Calculated properties

When fcc elemental potassium is calculated with GGA-PBEsol, the density is 0.915 g/cm³. Experimentally, K (Im-3m) has a density of 860 kg/m³ (at STP). We ran vdW-DF-C09 on a (110) slab of aluminium antimonide (13.1 Å slab) and found that its ionization energy is 4.77 eV. When the (110) surface of AlSb (F-43m) is measured, the ionisation energy is 5.22 eV ((110) face). When a sheet of 1T-PtSe2 in P-3m1 (3 layers) is calculated with LDA, the density of states within about 0.2 eV of the Fermi level is 0.267 states/eV per atom. When the (110) surface of PtPdSi2 in Pmc21 (9.2 Å film) is calculated with GGA-PBEsol, the work function is 4.87 eV. We ran r²SCAN on a (100) slab of CdCu₂S₄Ti in No. 121 (5.4 Å slab) and found that its calculated smallest direct gap is 1.715 eV. We ran GGA-PBEsol on substitutional Te on the As site in As₂Ba₂Mn₃O₂ in No. 119 (1 out of 8) (remark: doubtful: the average over energy may be far from the value at the Fermi level itself, and can even change the other way) and found that its spin polarisation near the Fermi level is -15.62 %. When a (010) slab of CGe₃Si₆ in No. 8 (3.8 Å slab) is calculated with GGA-PBE (remark: doubtful: it includes the strain energy of another functional's geometry), the surface energy is 0.94 J/m². When substitutional Ge on the N site (site 1 of 2) in beta-tritin tetranitride in No. 176 (1 out of 16) is calculated with r2SCANh, the calculated widest gap near the Fermi level is 0.650 eV and the calculated gap between filled and empty levels is 0.000 eV. Measurements on undoped Sn3N4 (γ, spinel, Fd-3m) find a band gap of 1.6 eV (direct, approximate).